Computed values

KRbTl2O2 (Cm) by r2SCAN+D3(BJ)-ATM => mean atomic volume 24.2 Å^3/atom
Ga3B2As5 (Imm2) by DFT-r2SCAN => lowest optical phonon frequency at Γ (imaginary shown as negative) 74.16 cm^-1
In3AlP3As (Amm2) by DFT-PBEsol => mean atomic volume 24.7 Å^3/atom
SnKSb (P3m1) by PBEsol+D3 => mean atomic volume 34.6 Å^3/atom; vs lab value: SnKSb (P63mc): volume = 35.89 Å³/atom (diffraction)
ZnAgCsTe2 (I-4m2) by DFT-r2SCAN => hole eff. mass (directional harmonic avg.) 0.454 mₑ
YInO3 (Pnma), at 4.5 GPa by DFT-r2SCAN => lowest optical phonon frequency at Γ (imaginary shown as negative) 32.37 cm^-1, mean high-frequency relative permittivity 4.200, directionally averaged long-wavelength refractive index 2.049
AlFBrI (R3m), on the lattice of ScFBrI by r2SCAN+D3(BJ) (remark: without LO-TO splitting) => highest Γ-point phonon frequency 367 cm^-1
Hg3CdS3Se (R3m) by Stillinger-Weber (force field) => K0 62 GPa
AlCuMg2Se4 (I-42m) by DFT-HSE06 => calculated band-gap energy 2.72 eV
Ba2CuAgCd2S5 (Cm) by DFT-r2SCAN => mean atomic volume 23.8 Å^3/atom
Ga2Cu2ZrY (P-6m2) by DFT-r2SCAN => ρλ along the c-axis 10.03 10⁻¹⁶ Ω m²
TiMnRhGe (F-43m), +1.6% biaxial strain in the (001) plane by MACE-MPA-0 (machine-learned potential) => strain energy per atom 4.437 meV atom⁻¹, mean in-plane normal stress in the tension-positive convention 3.134 GPa
Nb2LiNaO6 (R3) by r2SCAN+D3(BJ)-ATM => mean atomic volume 11.8 Å^3/atom
scheelite-type YVO4 (I41/a), +2% uniaxial strain along [001] by DFT-HSE06 => calculated band-gap energy 4.42 eV; vs lab value: unstrained YVO4 (I41/amd): band gap = 3.8 eV
WVSe2Te2 (P-6m2) by DFT-PBEsol (remark: doubtful: it includes the strain energy of another functional's geometry) => ΔHf -0.42 eV/atom
ScCuSnS3 (P21/m), on the lattice of YCuSnS3 by DFT-PBEsol => average nearest-neighbor distance 2.418 Å, average Sc-site bond length (6 nearest neighbors) 2.640 Å
Al4Ir5RuMo2 (I4/mmm), under uniaxial strain of -1.6% in the [100] direction by DFT-HSE06 => mean atomic volume 13.5 Å^3/atom
In5MgO8 (F-43m) by DFT-PBEsol => mean atomic volume 13.5 Å^3/atom
PbSnZn2Sb4 (I-4) by r2SCAN+SOC => mean atomic volume 32.2 Å^3/atom
vanadium monoselenide (VSe) (P6_3/mmc), under uniaxial strain of +1% in the [0001] direction by DFT-PBEsol (remark: not the ground state) => DOS near EF (about ±0.2 eV) 1.010 states/eV per atom, mean Fermi velocity ⟨vF⟩ 2.252 10⁵ m/s, spin polarization near EF 44.94 %, maximum atom-resolved spin moment 1.816 μ_B, strain energy per atom 0.461 meV atom⁻¹, stress along the uniaxial loading direction (positive for tension) 0.676 GPa
SiPtO4 (P2/m) by MACE-MPA-0 (machine-learned potential) (remark: doubtful; without LO-TO splitting) => highest Γ-point phonon frequency 799 cm^-1
MoHfGe2 (R-3m) by DFT-HSE06 => DOS near EF (about ±0.2 eV) 0.380 states/eV per atom, mean Fermi velocity ⟨vF⟩ 3.985 10⁵ m/s
Ba2HFI2 (P-4m2), under uniaxial strain of -0.8% in the [110] direction by DFT (LDA) => mean atomic volume 26.3 Å^3/atom
Ca2O2BrCl2 (C2/m) by DFT-PBEsol => mean atomic volume 20.9 Å^3/atom
2H-tin disulfide (P-3m1) by r2SCAN+D3(BJ) => lowest optical phonon frequency at Γ (imaginary shown as negative) 209.0 cm^-1, average κL at 300 K 11.58 W/m-K, phonon thermal conductivity perpendicular to the c-axis at 300 K 16.13 W/m-K, c-axis component of the lattice thermal conductivity tensor at 300 K 2.490 W/m-K, isotopically pure lattice thermal conductivity κ_pure at 300 K, averaged over x, y and z 11.84 W/m-K; vs lab value: SnS2 (P-3m1): thermal conductivity = 3.45 W/(m K) (nanostructure, 16 nm, in the basal plane, 295 K, microfabricated thermoelectric measurement platform)
rhodium (Rh) (R-3m) by PET-OMAD-S (machine-learned potential) => mean atomic volume 13.5 Å^3/atom; vs lab value: Rh (Fm-3m): volume = 13.75 Å³/atom (diffraction)
LaTe2 (C2/m), -0.75% uniaxial strain along [100] by DFT-r2SCAN (remark: doubtful) => mean high-frequency relative permittivity 11.19, directionally averaged long-wavelength refractive index 3.345
ordered Si0.5Sn0.5 (Cm), pressurized to 3 GPa by GFN1-xTB (tight binding) => lowest optical phonon frequency at Γ (imaginary shown as negative) 11.90 cm^-1
CoLuC (P4_2/mmc) by DFT-PBEsol => mean atomic volume 13.7 Å^3/atom
wurtzite Si0.5Ge0.5 (P6_3mc), pressurized to 4 GPa by DFT-HSE06 (remark: without LO-TO splitting) => highest Γ-point phonon frequency 437 cm^-1; vs lab value: Si0.5Ge0.5 (diamond-type random alloy, Fd-3m): highest zone-centre phonon = 490 cm⁻¹ (film, 300 K, Raman scattering)
PbHf2N (P6_3/mmc) by DFT-HSE06 => DOS near EF (about ±0.2 eV) 0.326 states/eV per atom
K2LiP (R3m) by optB88-vdW (remark: doubtful: it relaxed to a cell whose proportions differ from the given one's by over 8%) => K0 15 GPa